Computed values

## Cd2S3Te3Zn4 in P3m1, no. 156
LAK results
electron effective mass m*: 0.17 m0

## scheelite-type BaO4W, at 6 GPa
HSE06 hybrid DFT results
calculated bandgap energy: 6.31 eV

## AlInSi2O7 in C2
r2SCAN meta-GGA results
electron effective mass m*: 0.45 m0

## KSnP in R3m
GGA-PBEsol results
remark: doubtful
total (electronic + ionic) dielectric constant: 12.1

## VZn2 in P6/mmm
GGA-PBEsol results
remark: not the ground state; doubtful
calculated bandgap energy: 0.00 eV

## Cl2HfI2 in P2/c, no. 13
rVV10 results
volume: 34.2 Å³/atom

## K2NiF4-type Ba2O4Sn, +4.5% uniaxial strain along [100]
PET-MAD-S 1.6 (machine-learned potential) results
volume: 16.9 Å³/atom
experimental value: unstrained Ba2O4Sn (I4/mmm): volume 16.17 Å³/atom (diffraction)

## HgPb2S4Sn in Pmm2, no. 25
GGA-PBEsol results
volume: 23.8 Å³/atom